Simulation summary

## copper tantalum sulfide Cu$_{3}$TaS$_{4}$ [No. 215]
DFT-PBEsol results
lowest zone-center optical phonon frequency (negative if imaginary): 43.20 cm^-1

## GaAl$_{2}$BAs$_{4}$ [No. 160]
DFT-PBEsol results
Debye temperature Θ$_{D}$ from the average sound velocity: 388.8 K

## triclinic Mg$_{2}$V$_{2}$O$_{7}$
DFT-r2SCAN results
lattice parameter a: 4.930 Å
unit-cell edge length b: 5.407 Å
unit-cell parameter c: 10.59 Å
volumetric mass density: 3.285 g/cm^3
nearest-neighbor distance averaged over all atoms: 1.757 Å
shortest O nearest-neighbour distance: 1.632 Å
measured: a = 4.928, b = 5.416, c = 10.67 Å (powder X-ray diffraction, on the paper's own axes), density = 3.1 g/cm³ (triclinic)

## rubidium gallium bromide Rb$_{4}$GaBr$_{5}$ [No. 79], on the lattice of K4GaBr5
DFT-r2SCAN results
remark: without LO-TO splitting
highest optical phonon frequency at Γ: 136 cm^-1

## Mg2TiNbO6 [R3]
DFT-PBEsol results
lowest zone-center optical phonon frequency (negative if imaginary): 202.2 cm^-1

## Mg$_{2}$SO [No. 65]
DFT (LDA) results
mean high-frequency relative permittivity: 3.742
isotropically averaged refractive index n(λ → ∞): 1.934

## Be$_{2}$Zn$_{3}$Se$_{4}$Te [No. 44]
PET-MAD-S 1.6+D3(BJ) (machine-learned potential) results
enthalpy of formation: -0.78 eV per atom

## PtCu$_{2}$ intermetallic [No. 12]
vdW-DF3-opt2 results
atomic volume: 12.9 A^3/atom